First-principles data

AgZr3 (P4/mmm), Zn-for-Ag substitution, -1% biaxial strain in the (001) plane, 1/8 doping
functional: GGA-PBEsol
average DOS within approximately ±0.4 eV of the Fermi level: 1.171 states/eV per atom

Ni2In-type CoMnGe, (11-20) surface plane, 4.1 Å slab
functional: GGA-PBE
net spin moment: 1.46 μB/atom

GaIn2SbAs2 (P3m1), (11-20) surface plane, 4.4 Å slab
functional: GGA-PBE
average nearest-neighbor distance: 2.575 Å
distance between the top and bottom atomic planes of the slab: 2.848 Å
minimum distance between any two atoms: 2.474 Å

Y2Hf2O7 (C2/m), (010) surface, 14.1 Å film
functional: r²SCAN
CBM depth below vacuum: 1.71 eV

B20 MnSi (P213), (001) surface plane, 9.0 Å slab
functional: GGA-PBE
surface energy per unit area: 2.04 J m⁻²

FeNiCo2 (P4/mmm)
functional: GGA-PBE
crystal density: 8.685 g/cm³
average nearest-neighbor distance: 2.497 Å
length of lattice vector a: 3.531 Å
c-axis length: 3.564 Å
average distance between Ni and its 12 nearest neighbours: 2.505 Å
average distance between Co and its 12 nearest neighbours: 2.505 Å

tetrataenite (FeNi), (110) surface plane, 10.7 Å slab
functional: GGA-PBEsol
remark: doubtful: the k-mesh, or the interpolation on it, may be too coarse
average DOS within approximately ±0.2 eV of the Fermi level: 0.969 states/eV per atom
near-E_F spin polarization: -52.92 %

AlHfTa2C2 (P-6m2)
functional: GGA-PBE
length of lattice vector a: 3.190 Å
c-axis length: 19.14 Å

NbTiO4 (Cmmm), (100) surface plane, 16.6 Å slab
functional: r²SCAN
surface energy per unit area: 0.92 J m⁻²

FeAs2 (Pnnm), (100) surface, 15.8 Å film
functional: GGA-PBE
remark: doubtful
E_vac − E_F: 4.69 eV

AlGaIn2As2P2 (P1)
functional: r²SCAN
calculated largest spacing between adjacent energy levels near the Fermi level: 1.059 eV
calculated energy of the lowest unoccupied state relative to the highest occupied state: 1.059 eV

Bi2Cu3 (P-3m1), two-dimensional structure, 1 ML
functional: PBE+D3
remark: doubtful
average DOS within approximately ±0.2 eV of the Fermi level: 0.345 states/eV per atom

Ta3CN2 (Amm2), (010) surface, 18.5 Å film
functional: GGA-PBE
surface energy per unit area: 3.05 J m⁻²

Cu4Ag2NiCo (Pm)
functional: DFT-LDA
net spin moment: 0.24 μB/atom

zinc-blende GaN, (110) surface plane, 6.4 Å slab
functional: PBE0@PBE
calculated minimum vertical band gap: 3.412 eV
observed: bulk GaN (F-43m): band gap = 3.28 eV

CuPt-ordered AlGaAs2 (R3m)
functional: PBE0@PBE
calculated largest spacing between adjacent energy levels near the Fermi level: 2.201 eV
calculated energy of the lowest unoccupied state relative to the highest occupied state: 2.201 eV